First-principles data

With r2SCAN meta-GGA, we obtain for Al4GaN5 (Immm) (-3.6% biaxial strain in the (001) plane) a strain energy of 50.81 meV atom⁻¹ and a mean in-plane normal stress in the tension-positive convention of -28.32 GPa.
Calculations on ordered W₀.₇₅Mo₀.₂₅S₁.₂₅Se₀.₇₅ (P3m1) (-0.8% [112̄0] uniaxial strain) with GFN1-xTB (tight binding) (remark: doubtful: it relaxed to a cell whose proportions differ from the given one's by over 8%) yield a cell volume per atom of 18 A^3/atom.
Calculations on LaCo2Sn2B (P4/mmm) with r2SCAN meta-GGA yield a magnetic moment per atom of 0.4 μB/atom.
Calculations on SrGeF₆ (Fm3̄m) (+2.4% (111) biaxial strain) with rev-vdW-DF2 yield a strain energy of 2.068 meV atom⁻¹ and a mean in-plane normal stress in the tension-positive convention of 0.798 GPa.
Calculations on AgCuO₂ (Pmna) with HSE06 hybrid DFT (remark: doubtful: it includes the strain energy of another functional's geometry) yield a relative energy E_rel (reference: Pmmm structure) of 39.71 meV atom⁻¹.
Calculations on GaIn2BP4 (Amm2) with DFT (PBEsol) yield a cell volume per atom of 20 A^3/atom.
With vdW-DF2, we obtain for MoAl₄ (I4/m) a D(E) averaged from about 0.2 eV below to about 0.2 eV above EF of 0.510 states/eV per atom.
Calculations on Cu₂MnI₄ (I4̄2m) with HSE06 hybrid DFT yield an electron effective mass of 0.33 m_e.
Calculations on SrCu₂Te₂ (I4/mmm) with PET-MAD-S 1.6 (machine-learned potential) yield a lowest ω_opt(Γ) (< 0 if imaginary) of 45.23 cm⁻¹.
Calculations on AgNiTe₂ (R3̄m) with r2SCAN meta-GGA yield a basal-plane ρe-ph at room temperature of 26.67 uOhm cm, a c-axis ρe-ph at room temperature of 35.72 uOhm cm, a dimensionless electron–phonon coupling λel-ph of 0.706 and an electronic mean free path ℓ at room temperature of 4.327 nm.
With HSE12+SOC, we obtain for HfPt₇ (Fm3̄m) a theoretical band gap Eg of 0.0 eV.
As measured, LiInS2 (Pna21) has a highest zone-centre phonon of 400.4 cm⁻¹ (single crystal, polarized infrared reflectivity fit). Calculations on LiInS2 (R3m) with PET-OMat-S (machine-learned potential) (remark: without LO-TO splitting) yield a highest Γ-point phonon frequency of 389 cm⁻¹.
Calculations on HfNb₂VN₄ (P3m1) with r2SCAN meta-GGA yield a basal-plane ρe-ph at room temperature of 27.59 uOhm cm, a c-axis ρe-ph at room temperature of 286.7 uOhm cm, a dimensionless electron–phonon coupling λel-ph of 0.269 and an electronic mean free path ℓ at room temperature of 8.183 nm.
Calculations on NbRuBi (F-43m) with DFT-LDA yield a cell volume per atom of 20 A^3/atom.
With DFT (PBEsol), we obtain for ordered Ta₀.₅Nb₁.₅Ni (Amm2) (-1.6% (100) biaxial strain) a lowest ω_opt(Γ) (< 0 if imaginary) of 117.9 cm⁻¹.
With r2SCAN meta-GGA, we obtain for LiCu2SbS4 (I-4) a cell volume per atom of 20 A^3/atom.